pyrite-type platinum diantimonide (-1.5% biaxial strain in the (001) plane) was studied in r²SCAN, where its volume per atom equals 22 A^3/atom. In experiments on unstrained PtSb2 (Pa-3), the volume is 22.28 Å³/atom (diffraction).
KHI2 (space group #140) (+3% biaxial strain in the (001) plane, other dimensions held) was studied in PBEsol, where its strain energy Es equals 5.746 meV atom⁻¹ and its half-trace of the in-plane stress tensor (compression negative) equals 0.841 GPa.
PtCuAl6 (space group P4/mmm) was studied in MACE-MPA-0 (machine-learned potential) (remark: without LO-TO splitting), where its top zone-centre optical mode equals 315 cm-1.
Within HSE06, HfZrCSb (space group #186) is found to have a frequency of the lowest Γ-point optical mode (negative values denote imaginary frequencies) of 66.40 cm-1.
HfTaNbIr (space group #216) was studied in PBEsol, where its B0 equals 219 GPa.
Within PBEsol, columbite-type tin dioxide (+5.4% shear strain between [010] and [100]) (remark: without LO-TO splitting) is found to have a top zone-centre optical mode of 723 cm-1. Experiment gives unstrained SnO2 (rutile (cassiterite), P42/mnm) a highest zone-centre phonon of 773 cm⁻¹ (Raman).
Ti2NbSi2 (space group #127) (+1.5% uniaxial strain along [110]) was studied in r²SCAN, where its length of lattice vector a equals 6.742 Å, its c lattice constant equals 3.399 Å, its volumetric mass density equals 5.265 g/cc, its mean nearest-neighbour distance equals 2.513 Å, its shortest bond length from Nb to its first coordination sphere equals 2.649 Å and its longest center-to-vertex distance in the Nb coordination polyhedron equals 2.676 Å.
Ti2GaAl (space group #225) was studied in MACE-MPA-0 (machine-learned potential), where its volume per atom equals 16 A^3/atom.
yavapaiite-type BaHfP2O8 (+1.5% uniaxial strain along [001]) was studied in HSE06, where its theoretical direct band gap equals 6.862 eV.
Within PBEsol, La2CaSnO6 (space group #148) (on the lattice of La2PbSnO6) is found to have a theoretical direct band gap of 3.728 eV.
Within LDA, SnGe2C (space group #160) (+2% biaxial strain in the (0001) plane, other dimensions held) is found to have an average DOS within approximately ±0.2 eV of the Fermi level of 0.069 states/eV per atom.
Rb2Cd2F4BrCl (space group I4mm) (at 1 GPa) was studied in HSE06+BSE, where its n at 589 nm including e–h interaction equals 1.736.